Simulation summary

4H-SiC (space group P63mc) was studied in GGA-PBEsol, where its a-axis lattice constant equals 3.078 Å, its cell length c equals 10.08 Å, its ρ equals 3.221 g/cm³ and its nearest-neighbor distance averaged over all atoms equals 1.885 Å. When it is measured, a = 3.08, c = 10.082 Å (4H, 298 K) and the density is 3.19 g/cm³ (4-layer polytype, ceramic, sintered, mixed 4H/6H, powder with 0.22 wt% O).
YScN₂ (space group P4/mmm) was studied in LAK, where its average volume per atom equals 13.5 Å3/atom.
Rb₃TaNb₂O₉ (space group Cm) was studied in GGA-PBEsol, where its conduction-band effective mass equals 0.71 m0.
Within GGA-PBE, In2GaAlS6 (space group P-6m2) (at 2 GPa) is found to have an a-axis lattice constant of 3.973 Å, a cell length c of 15.34 Å, a ρ of 4.106 g/cm³, a nearest-neighbor distance averaged over all atoms of 2.441 Å, a shortest In–neighbor distance in the first coordination shell of 2.662 Å and a maximum first-shell In–neighbour separation r_max of 2.668 Å.
Within MACE-MPA-0 (machine-learned potential), SrZrN₂ (space group R3̄m) is found to have a lowest q = 0 optical phonon frequency ν_opt (minus sign if imaginary) of 83.44 cm⁻¹.
Within r²SCAN+rVV10, tungsten(VI) chloride (space group Im3̄m) (+1% biaxial strain parallel to (001), zero out-of-plane strain) is found to have a theoretical smallest direct gap of 2.287 eV.
Within WC+SOC, TaNbC₂ (space group P4/mmm) (-0.75% uniaxial deformation along [110]) is found to have a theoretical band gap of 0.00 eV.
Within GGA-PBEsol, lanthanum monotelluride (space group Pm3̄m) is found to have a longitudinal sound speed in the polycrystalline material of 3.841 km s⁻¹, a shear sound speed (polycrystalline) of 2.144 km s⁻¹ and a Debye temperature from elastic constants of 231.2 K. In experiments on LaTe (NaCl type, Fm-3m), the Debye temperature is 175 K (calorimetric, from specific heat at helium temperatures).
Within GGA-PBEsol, manganese nickel nitride (space group P4̄m2) ((001) in-plane biaxial strain of +1.2%) is found to have a strain component in the direction normal to (001) of -0.591 %.
TiTaSiGe (space group Pmmm) ((001) in-plane biaxial strain of +2%) was studied in MACE-MPA-0 (machine-learned potential), where its average volume per atom equals 16.2 Å3/atom.
Pb₆Sn₂Se₇Te (space group Pm) was studied in PET-OMAD-S (machine-learned potential) (remark: without LO-TO splitting), where its highest optical phonon frequency at Γ equals 138 cm⁻¹.
PtNiSi (space group F4̄3m) was studied in GGA-PBEsol, where its heat of formation equals -0.21 eV atom⁻¹.
Within LDA, Si₇Ge (space group P4̄3m) is found to have a bulk modulus of 90 GPa.
Within GGA-PBEsol, Pb₂SnTiO₆ (space group P4/mmm) (remark: doubtful) is found to have a conduction-band effective mass of 0.70 m0.
Within GGA-PBEsol, Ba₂HfZrO₆ (space group Fm3̄m) (-3% biaxial strain parallel to (001), zero out-of-plane strain) is found to have a nearest-neighbor distance averaged over all atoms of 2.198 Å, a shortest Ba–neighbor distance in the first coordination shell of 2.862 Å and a maximum first-shell Ba–neighbour separation r_max of 2.907 Å.
Au₂AgSn (space group P6̄m2) was studied in GGA-PBE, where its average volume per atom equals 22.8 Å3/atom.
Within GGA-PBEsol, cuprite (red copper oxide) is found to have a polycrystalline Poisson's ratio ν (Hill average) of 0.478, a longitudinal sound speed in the polycrystalline material of 4.683 km s⁻¹, a shear sound speed (polycrystalline) of 0.951 km s⁻¹ and a Debye temperature from elastic constants of 138.9 K. In experiments on Cu2O (Pn-3m), the Poisson's ratio is 0.454 (single crystal, ultrasonic), the longitudinal speed of sound is 4.5 km/s (single crystal) and the Debye temperature is 182 K (298 K, from Debye-Waller factor, using heavy-atom mass only, X-ray diffraction).
Within SevenNet-l3i5 (machine-learned potential), PtPdGe (space group P6̄2m) is found to have a heat of formation of -0.50 eV atom⁻¹.
TiGeO₄ (space group Cmmm) ((100) in-plane biaxial strain of +2%) was studied in rigid-ion Morse (force field), where its average volume per atom equals 10.2 Å3/atom.
Co₂NiPtGe₂Si₂ (space group I4mm) was studied in MACE-MPA-0 (machine-learned potential), where its highest zone-center phonon frequency of the computed cell equals 287.5 cm⁻¹.
Within GGA-PBEsol, Cd2Zn3S4Se (space group R3m) is found to have a theoretical smallest direct gap of 1.141 eV.
Within GGA-PBE, rock-salt scandium(III) nitride ((001) in-plane biaxial strain of -1%) is found to have an average volume per atom of 11.3 Å3/atom. In the lab, unstrained ScN (Fm-3m) shows a volume of 10.94 Å³/atom (diffraction).
osbornite (titanium(III) nitride) was studied in GGA-PBE, where its bulk modulus equals 280 GPa. As measured, TiN (Fm-3m) has a bulk modulus of 277 GPa.
magnesium titanium trioxide (space group C2/m) ((001) in-plane biaxial strain of +1%) was studied in GGA-PBE (remark: doubtful), where its conduction-band effective mass equals 3.43 m0.
EuPt6B4 (space group P-3m1) was studied in PBE+U, where its average volume per atom equals 15.9 Å3/atom.
Within PW91, L12 Pt3Ag (space group Pm-3m) is found to have a mean density of states in a window of roughly ±0.2 eV centred on E_F of 0.957 states/eV per atom, an isotropic shear modulus μ (Hill approximation) of 57.27 GPa, a Hill Young's modulus E_H of 156.6 GPa, an elastic modulus C11 of 245.3 GPa, an elastic modulus C12 of 172.0 GPa and an elastic modulus C44 of 77.23 GPa.
Within PBE+SOC, PbNbCSn (space group P3m1) (at 3 GPa) is found to have a theoretical band gap of 0.00 eV.
WO3 (space group Pm-3m) (+0.5% biaxial strain in the (001) plane) was studied in PBE0@PBE, where its theoretical band gap equals 2.76 eV. Experiment gives unstrained WO3 (P21/c) a band gap of 2.7 eV.
SnGe₃Si₁₂ (space group R3m) was studied in PET-MAD-S 1.6 (machine-learned potential), where its bulk modulus equals 80 GPa.
ZrTiIr4 (space group F-43m) (at 10 GPa) was studied in GGA-PBEsol, where its theoretical band gap equals 0.00 eV.
Within GGA-PBE, SrHg₂Si₂ (space group Imm2) ((001) in-plane biaxial strain of +2.4%) is found to have an a-axis lattice constant of 4.159 Å, a b of 5.356 Å, a cell length c of 11.09 Å, a ρ of 7.329 g/cm³, a nearest-neighbor distance averaged over all atoms of 2.724 Å and a shortest Si–neighbor distance in the first coordination shell of 2.466 Å.
MoSSe (space group P-3m1) was studied in HSE06@PBE, where its theoretical band gap equals 1.05 eV. Measurements on MoSSe (P3m1) find an optical gap of 1.68 eV (film, 1 layer, photoluminescence).